Calculations on Zn2LaSrSi2 (P-3m1) (under biaxial strain of +1.5% in the (0001) plane) with DFT-r2SCAN yield an a-axis length of 4.298 Å, a unit-cell edge length c of 8.869 Å, a density ρ of 4.838 g/cm3, a ⟨dNN⟩ of 2.759 Å, a minimum first-shell distance around Zn of 2.482 Å and a maximum first-shell bond length around zinc of 2.482 Å.
Calculations on Ir2SrO6 (P-31m) (+2.25% [0001] uniaxial strain) with DFT-r2SCAN yield an a-axis length of 5.285 Å, a unit-cell edge length c of 5.317 Å, a density ρ of 7.335 g/cm3, a ⟨dNN⟩ of 2.032 Å, a minimum first-shell distance around O of 1.967 Å and a maximum first-shell bond length around oxygen of 1.967 Å.
Calculations on BiSnIn (Pnma) with DFT-r2SCAN yield an a-axis length of 9.687 Å, a lattice constant b of 3.273 Å, a unit-cell edge length c of 11.14 Å, a density ρ of 8.323 g/cm3, a ⟨dNN⟩ of 3.185 Å and a minimum first-shell distance around Bi of 3.141 Å.
With DFT-PBE, we obtain for VSc2Si2 (C2/m) an a-axis length of 10.97 Å, a lattice constant b of 3.822 Å, a unit-cell edge length c of 9.690 Å and a conventional unit-cell parameter β of 119.5 degrees.
Calculations on monoclinic FeNbO4 (P2/c) (-2% biaxial strain in the (001) plane) with DFT-r2SCAN yield an a-axis length of 4.566 Å, a lattice constant b of 5.517 Å, a unit-cell edge length c of 5.069 Å, a density ρ of 5.533 g/cm3, a ⟨dNN⟩ of 1.908 Å and a minimum first-shell distance around Nb of 1.878 Å. Experimentally, FeNbO4 (monoclinic, ordered wolframite type, P2/c) has a = 4.65, b = 5.616, c = 4.996 Å (powder, 300 K, XRD Rietveld refinement, on the paper's own axes).
Calculations on Rb2SrSn2S4 (C2/m) (-1% biaxial strain in the (001) plane) with DFT-HSE06 yield an a-axis length of 17.66 Å, a lattice constant b of 4.091 Å, a unit-cell edge length c of 8.543 Å, a density ρ of 3.774 g/cm3, a ⟨dNN⟩ of 2.753 Å and a minimum first-shell distance around S of 2.494 Å.
Calculations on Zn2CdMgS4 (I-42m) (under biaxial strain of +0.75% in the (001) plane) with DFT-HSE06 yield an a-axis length of 5.617 Å, a unit-cell edge length c of 11.18 Å, a density ρ of 3.727 g/cm3, a ⟨dNN⟩ of 2.401 Å, a minimum first-shell distance around S of 2.373 Å and a maximum first-shell bond length around sulfur of 2.535 Å.
With DFT-r2SCAN, we obtain for Hg2SSe (R3m) (R3m-ordered, unlike-pair fraction 50%) an a-axis length of 4.286 Å, a unit-cell edge length c of 42.08 Å, a density ρ of 7.623 g/cm3 and a ⟨dNN⟩ of 2.596 Å.
Calculations on elpasolite YKRb2F6 (Fm-3m) with DFT-HSE06 yield an a-axis length of 9.393 Å, a density ρ of 3.309 g/cm3 and a ⟨dNN⟩ of 2.429 Å.
Calculations on Pd3CoTi8 (P4/mmm) (under biaxial strain of +2% in the (110) plane) with DFT-PBEsol yield an a-axis length of 3.037 Å, a unit-cell edge length c of 20.08 Å, a density ρ of 6.830 g/cm3, a ⟨dNN⟩ of 2.662 Å, a minimum first-shell distance around Co of 2.561 Å and a maximum first-shell bond length around cobalt of 2.631 Å.
With r²SCAN+D3(BJ), we obtain for LiH4PCO3 (P2_1/c) (+1.2% [010] uniaxial strain) an a-axis length of 9.140 Å, a lattice constant b of 4.616 Å, a unit-cell edge length c of 9.211 Å, a density ρ of 1.755 g/cm3, a ⟨dNN⟩ of 1.279 Å and a minimum first-shell distance around H of 0.997 Å. Experimentally, LiH4PCO3 (P21/c) has a = 9.267, b = 4.604, c = 9.384 Å (single crystal, 85 K, single-crystal X-ray diffraction, on the paper's own axes).
Calculations on Lu2La2SiGeO (I4mm) with DFT-r2SCAN yield an a-axis length of 4.479 Å, a unit-cell edge length c of 16.20 Å, a density ρ of 7.609 g/cm3 and a ⟨dNN⟩ of 2.633 Å.
With DFT-HSE06, we obtain for kesterite-type copper zinc germanium selenide an a-axis length of 5.639 Å, a unit-cell edge length c of 11.12 Å, a density ρ of 5.455 g/cm3 and a ⟨dNN⟩ of 2.410 Å. As measured, it has a = 5.61 Å (X-ray diffraction). As measured, Cu2ZnGeSe4 (tetragonal) has a density of 5.52 g/cm³ (calculated from X-ray cell).
Calculations on Co2Ni2Cu3 (Imm2) (-1% uniaxial strain along [001]) with DFT-r2SCAN yield an a-axis length of 2.468 Å, a lattice constant b of 3.669 Å, a unit-cell edge length c of 16.98 Å, a density ρ of 9.197 g/cm3, a ⟨dNN⟩ of 2.418 Å and a minimum first-shell distance around Cu of 2.402 Å.
With r²SCAN+D3(BJ), we obtain for C4H10Se (P1) (under biaxial strain of +1% in the (010) plane) an a-axis length of 5.032 Å, a density ρ of 1.615 g/cm3, a ⟨dNN⟩ of 1.142 Å, a minimum first-shell distance around C of 1.090 Å and a maximum first-shell bond length around carbon of 1.095 Å.
Calculations on MgBa2S2Br2 (I4/mmm) (under biaxial strain of +3.6% in the (001) plane) with DFT-HSE06 yield an a-axis length of 5.141 Å, a unit-cell edge length c of 16.29 Å, a density ρ of 4.033 g/cm3, a ⟨dNN⟩ of 2.853 Å, a minimum first-shell distance around Mg of 2.570 Å and a maximum first-shell bond length around magnesium of 2.570 Å.